Calculated properties

Task: estimate the r2SCAN result for Co16Al15B [No. 225].
Answer: largest local moment 0.70 Bohr magnetons, net magnetization 0.00 T, magnitude of the spin polarisation of the Fermi-level density of states 0.00 % and energy advantage of parallel spin alignment over the best alternative arrangement -7 meV per magnetic atom

Q: What does optB86b-vdW give for α-tin selenide [No. 62]?
A: The formation energy from the elements is -0.47 eV per atom.
In the lab, it shows a formation enthalpy of -89.96 kJ/mol, or -0.4662 eV/atom.

Task: estimate the r2SCAN result for La2Cu6Ti7TaO24 [No. 148].
Answer: modulus of rigidity 109 GPa and Young's modulus E 280 GPa

Task: estimate the r2SCAN result for ZrMnGe [No. 186].
Answer: formation energy from the elements -0.50 eV per atom